First-principles data

## AlB2-type zirconium diboride in P6/mmm
PBEsol results
orientation-averaged shear modulus G: 242 GPa
isotropic Young's modulus: 550 GPa
orientation-averaged Poisson's ratio: 0.135
elastic constant C11: 586 GPa
elastic constant C12: 58.2 GPa
elastic constant C13: 130 GPa
expt.: shear modulus = 225 GPa (298 K, common value for TiB2, ZrB2 and HfB2), Young's modulus = 525 GPa (298 K, polycrystalline average from measured single-crystal constants), Poisson's ratio = 0.15 (hexagonal), C11 = 567.8 GPa (single crystal, 300 K), C12 = 57 GPa (hexagonal), C13 = 120.5 GPa (single crystal, 300 K)

## eulytine-type bismuth germanate
rVV10 results
orientation-averaged shear modulus G: 41.0 GPa
isotropic Young's modulus: 99.6 GPa
orientation-averaged Poisson's ratio: 0.214
elastic constant C11: 118 GPa
elastic constant C12: 28.1 GPa
elastic constant C13: 28.1 GPa
expt.: C11 = 115.8 GPa (single crystal, 298 K), C12 = 27 GPa (single crystal, 298 K)

## KI in Fm-3m
AM05 results
orientation-averaged shear modulus G: 5.51 GPa
isotropic Young's modulus: 14.0 GPa
orientation-averaged Poisson's ratio: 0.266
elastic constant C11: 22.6 GPa
elastic constant C12: 3.6 GPa
elastic constant C13: 3.6 GPa
expt.: shear modulus = 6.21 GPa, Young's modulus = 14 GPa, Poisson's ratio = 0.29 (NaCl structure, polycrystal, 298 K, Voigt-Reuss-Hill average of single-crystal constants, from single-crystal elastic constants), C11 = 27.6 GPa (295 K), C12 = 4.5 GPa (NaCl type, single crystal, 298 K)

## orthorhombic yttrium orthoaluminate in Pnma
B3LYP results
orientation-averaged shear modulus G: 119 GPa
isotropic Young's modulus: 298 GPa
orientation-averaged Poisson's ratio: 0.252
elastic constant C11: 310 GPa
elastic constant C12: 138 GPa
elastic constant C13: 119 GPa

## NZP-type RbTi2P3O12
revTPSS results
orientation-averaged shear modulus G: 58.9 GPa
isotropic Young's modulus: 151 GPa
orientation-averaged Poisson's ratio: 0.286
elastic constant C11: 168 GPa
elastic constant C12: 66.3 GPa
elastic constant C13: 100 GPa

## cubic Cr2Ca3Si3O12 in Ia-3d
AM05 results
orientation-averaged shear modulus G: 87.5 GPa
isotropic Young's modulus: 220 GPa
orientation-averaged Poisson's ratio: 0.256
elastic constant C11: 286 GPa
elastic constant C12: 82.0 GPa
elastic constant C13: 82.0 GPa
expt.: shear modulus = 92 GPa (uvarovite, garnet, single crystal, 298 K), C11 = 304 GPa (uvarovite, garnet, single crystal, 298 K), C12 = 91 GPa (uvarovite, garnet, single crystal, 298 K)

## marcasite-type iron diselenide
PBE+D3 results
orientation-averaged shear modulus G: 100 GPa
isotropic Young's modulus: 240 GPa
orientation-averaged Poisson's ratio: 0.195
elastic constant C11: 235 GPa
elastic constant C12: 49.4 GPa
elastic constant C13: 94.4 GPa

## Zr2InC MAX phase in P63/mmc
optB88-vdW results
orientation-averaged shear modulus G: 82.5 GPa
isotropic Young's modulus: 202 GPa
orientation-averaged Poisson's ratio: 0.223
elastic constant C11: 250 GPa
elastic constant C12: 64.4 GPa
elastic constant C13: 61.4 GPa